With r2SCAN, we obtain for ZrCs2F6 (P-3m1, no. 164) (remark: without LO-TO splitting) a maximum zone-center phonon frequency (no LO-TO splitting) of 569 cm^-1.
With r2SCAN+D3(BJ), we obtain for SrB2HfO6 (R-3c, no. 167) (with the lattice vectors of BaB2HfO6) a relative permittivity εr (electronic contribution, averaged over directions) of 3.079, a direction-averaged n(0) of 1.755 and an extraordinary minus ordinary refractive index of -0.147.
With r2SCAN, we obtain for CdZn3Mg2Se6 (P1, no. 1) an incompressibility of 57 GPa.
Calculations on Ni2Cu (P-3m1) with mBEEF yield a total magnetic moment per atom of 0.45 μ_B/atom.
Calculations on Sn2Mg2Se3Te (Cm, no. 8) (-2% (100) biaxial strain) with r2SCAN yield a ΔE vs. the undeformed cell of 4.667 meV atom⁻¹ and a mean biaxial stress (tension positive) of -1.451 GPa.
With r2SCAN+D3(BJ), we obtain for NaLiCa2AsP (Pm) (2 + 2 superlattice) a formation energy of -1.09 eV atom⁻¹.
With GFN1-xTB (tight binding), we obtain for Ga6PAs4Sb (P3m1) a softest optical mode frequency at q = 0 (negative if unstable) of 27.05 cm^-1.
Calculations on ordered Mg0.2Cd0.8S (I-4m2, no. 119) with PET-OMAD-S (machine-learned potential) (remark: without LO-TO splitting) yield a maximum zone-center phonon frequency (no LO-TO splitting) of 358 cm^-1.
With rMS-RPBEl, we obtain for AgLuOSe (P4/nmm, no. 129) (remark: doubtful: it includes the strain energy of another functional's geometry) a formation energy of -1.76 eV atom⁻¹.
Calculations on 2H-YCuO2 (P63/mmc) (-1% biaxial strain in the (0001) plane) with HSE06 yield a calculated band gap of 3.97 eV. When unstrained YCuO2 (phase not stated) is measured, the optical gap is 3.5 eV.
With PBEsol, we obtain for zinc-blende CdSe a calculated band gap of 0.47 eV. When it is measured, the band gap is 1.7 eV (sphalerite, 300 K, direct).
Calculations on AlZn2AgO4 (I-42m, no. 121) with SevenNet-l3i5+D3(BJ) (machine-learned potential) yield an incompressibility of 123 GPa.
Calculations on zinc-blende CdTe (uniaxial [001] strain of +1%) with PBEsol (remark: without LO-TO splitting) yield a maximum zone-center phonon frequency (no LO-TO splitting) of 142 cm^-1. In the lab, unstrained CdTe (F-43m) shows a highest zone-centre phonon of 141 cm⁻¹ (Raman scattering).
Calculations on Rh2Ga2Ge (P-3m1) (on the lattice of Co2Ga2Ge) with r2SCAN yield an average nearest-neighbour interatomic distance of 2.372 angstrom and an average nearest-neighbor distance at the 11-coordinate Rh site of 2.529 angstrom.
Calculations on TiGeAs (I4mm, no. 107) with r2SCAN yield a softest optical mode frequency at q = 0 (negative if unstable) of 125.8 cm^-1.
Calculations on Fe5SiAs (P4/mmm, no. 123) (-3% (001) biaxial strain) with HSE06 yield a total magnetic moment per atom of 1.95 μ_B/atom.
With SCAN, we obtain for RhVSb (F-43m, no. 216) a total magnetic moment per atom of 0.33 μ_B/atom.
Calculations on Ni2CoMn3 (Pmmm, no. 47) with MEAM (force field) (remark: not the ground state) yield an average volume per atom of 11.6 A^3/atom.
Calculations on NaKSbH (P3m1, no. 156) with HSE06 yield a formation energy of -0.32 eV atom⁻¹.
Calculations on AgCo3C (Pm-3m, no. 221) with LDA yield a total magnetic moment per atom of 0.42 μ_B/atom.
Calculations on Ni4CaO8 (R-3m, no. 166) (+1.5% (0001) biaxial strain) with mBEEF yield a largest single-site spin moment (m_max) of 1.638 Bohr magnetons.
Calculations on ReLi2Br2Cl4 (P-1, no. 2) with HSE06 (remark: not the ground state; doubtful: it includes the strain energy of another functional's geometry) yield an alloy formation enthalpy from the R-3 parent compounds Li2ReCl6 and Li2ReBr6 of 1.065 meV atom⁻¹.
With BEEF-vdW, we obtain for Ti2Ag4SeSTe4 (Cm, no. 8) a conduction-band effective mass of 0.60 m_0.
With LDA, we obtain for Mo3S2SeTe3 (Cm) (at 6 GPa) a calculated minimum direct band gap of 0.763 eV.
With HSE06, we obtain for RhPdZnGa (F-43m) (remark: doubtful: it includes the strain energy of another functional's geometry) a formation energy of -0.78 eV atom⁻¹.
Calculations on LaZnAl (P4/nmm) with r2SCAN yield a formation energy of -0.42 eV atom⁻¹.
Calculations on Pt2IrW3 (P4/mmm, no. 123) with HSE06 yield a calculated band gap of 0.00 eV.
Calculations on Te2Se (R3m, no. 160) (-2% (0001) biaxial strain) with r2SCAN+D3(BJ) yield a lattice constant a of 3.982 angstrom, a c of 19.70 angstrom, a crystal density of 6.152 g/cm^3, an average nearest-neighbour interatomic distance of 2.880 angstrom, a shortest Te nearest-neighbour distance of 2.826 angstrom and a longest Te bond length in the first coordination shell of 2.987 angstrom.
Calculations on TaRbO3 (R-3, no. 148) with MACE-MPA-0 (machine-learned potential) (remark: without LO-TO splitting) yield a maximum zone-center phonon frequency (no LO-TO splitting) of 753 cm^-1.
With PBEsol, we obtain for FeNi2HgN (P4/mmm) a total magnetic moment per atom of 0.41 μ_B/atom.
Calculations on B3N2P (I-4m2, no. 119) with PET-MAD-S 1.6 (machine-learned potential) yield a G_Hill of 209.7 GPa, a Hill Young's modulus EH of 492.2 GPa, a single-crystal elastic constant C11 of 419.4 GPa, a single-crystal elastic constant C12 of 70.83 GPa, a single-crystal elastic constant C13 of 203.4 GPa and a single-crystal elastic constant C33 of 563.4 GPa.
With MACE-MPA-0 (machine-learned potential), we obtain for BGaAlP3 (P3m1) a G_Hill of 38.01 GPa, a Hill Young's modulus EH of 100.2 GPa, a single-crystal elastic constant C11 of 139.7 GPa, a single-crystal elastic constant C12 of 69.56 GPa, a single-crystal elastic constant C13 of 56.09 GPa and a single-crystal elastic constant C33 of 183.7 GPa.